formula & symmetry & case & experiment & theory & remark & V/N [Å3/atom] \\
\hline
AlFeO$_3$ & Amm2 & - & AlFeO3 (Pna21): volume = 9.85 Å³/atom (298 K, diffraction) & hybrid DFT (HSE06) & not the ground state; doubtful & 10.8 \\
ordered Si$_{0.5}$Sn$_{0.5}$ & R$\bar{3}$m & - & - & DFT (r2SCAN) & - & 27.1 \\
AlCoNiRu & Pmmm & - & - & MS-PBEl & - & 12.4 \\
AgCu$_3$YZn$_2$ & Fmm2 & - & - & GAM & - & 16.8 \\
AlBr$_5$H$_2$ & P1 & - & - & rVV10 & - & 26.6 \\
BiGaF6 & R-3 & - & - & SevenNet-l3i5 (machine-learned potential) & - & 16.4 \\
AuCaP & Amm2 & - & AuCaP (P63/mmc): volume = 20.47 Å³/atom (diffraction) & AM05 & - & 20.6 \\
In2GaN3 & P-3m1 & - & - & DFT-PBEsol & - & 11.5 \\
CoPtAl2 & Pmc21 & - & - & HISS & - & 13.2 \\
Br$_4$HgPbTl$_2$ & C2/m & - & - & DFT-PBEsol & - & 32.4 \\
Al$_5$IrNi$_2$Ru$_2$ & P4mm & +3% uniaxial strain along [100] & - & DFT-PBEsol & - & 12.8 \\
Pb2SnSeTe2 & C2 & - & - & DFT (r2SCAN) & - & 32.5 \\
CGe$_4$Sn & I$\bar{4}$m2 & at 2 GPa & - & PET-OMat-S (machine-learned potential) & - & 20.7 \\
SiTaTi & Fmmm & - & - & PET-OMat-S (machine-learned potential) & - & 15.9 \\
AgCu & Amm2 & - & - & DFT (r2SCAN) & - & 16.5 \\
chalcopyrite As$_2$CdSi & - & - & - & SOGGA & - & 23.5 \\